Computed values

We ran r²SCAN on ScPd2Cu (P4/mmm) and found that its atomic volume is 14.9 Å³/atom.
When CrInSe₃ (Pnma, No. 62) is calculated with r2SCAN+rVV10, the atomic volume is 25.9 Å³/atom.
We ran r²SCAN on CrIrNi₂ (Pmm2, No. 25) and found that its atomic volume is 12.0 Å³/atom.
We ran r2SCAN+U+rVV10 on Br₇ClTi₃ (Cm, No. 8) and found that its atomic volume is 27.0 Å³/atom.
We ran r²SCAN on ZrRhCu2 (I4/mmm) and found that its atomic volume is 14.4 Å³/atom.
When O₆PuRa₂Y (Fm3̄m, No. 225) is calculated with r2SCAN+U, the atomic volume is 16.9 Å³/atom.
We ran r2SCAN+U+rVV10 on Cl₆KMoSr (P3̄1c, No. 163) and found that its atomic volume is 29.9 Å³/atom.
When MnZn6Ga (Amm2) is calculated with r²SCAN, the atomic volume is 14.5 Å³/atom.
When C₁₂H₁₆Br₂MnN₈ (C2/c, No. 15) is calculated with r2SCAN+rVV10, the atomic volume is 10.6 Å³/atom.
When Al₃Pd₂Ti₃ (Immm, No. 71) is calculated with r²SCAN, the atomic volume is 15.6 Å³/atom.
When Ruddlesden-Popper Ba₃S₇Zr₂ (P4₂/mnm, No. 136) is calculated with r2SCAN+rVV10, the atomic volume is 26.6 Å³/atom. Experimentally, it has a volume of 26.32 Å³/atom (153 K, diffraction).
When Ce2Pd3Ge5 (Ibam) is calculated with r²SCAN, the atomic volume is 19.2 Å³/atom.
We ran r²SCAN on CoMgSn₃ (C2/m, No. 12) and found that its atomic volume is 21.7 Å³/atom.
When KNaCa2Cl6 (R3) is calculated with r2SCAN+rVV10, the atomic volume is 27.6 Å³/atom.
When Bi3IrS6 (P21/m) is calculated with r2SCAN+rVV10, the atomic volume is 23.9 Å³/atom.
We ran r2SCAN+rVV10 on Ba₄OSbSn (Cmcm, No. 63) and found that its atomic volume is 36.3 Å³/atom.
When Fe4Te3S (P4mm) is calculated with r2SCAN+rVV10, the atomic volume is 23.3 Å³/atom.
When Cs₂Np₂S₆U (C2/m, No. 12) is calculated with r2SCAN+rVV10, the atomic volume is 32.4 Å³/atom.
When O₄PbRb₂Sn (Pmn2₁, No. 31) is calculated with r²SCAN, the atomic volume is 21.9 Å³/atom.
When O₆PuRbSe (P1, No. 1) is calculated with r2SCAN+U, the atomic volume is 19.7 Å³/atom.
We ran r²SCAN on Hf4Nb2C3S3 (C2/c) and found that its atomic volume is 14.5 Å³/atom.
We ran r²SCAN on Cu₂F₉Rb₃Zn (P3̄m1, No. 164) and found that its atomic volume is 13.6 Å³/atom.
When Br₆Cu₂Np (P2₁/c, No. 14) is calculated with r2SCAN+U+rVV10, the atomic volume is 28.9 Å³/atom.
When 1T-Li₂MnO₂ is calculated with r2SCAN+U, the atomic volume is 9.2 Å³/atom. Experimentally, it has a volume of 9.38 Å³/atom (diffraction).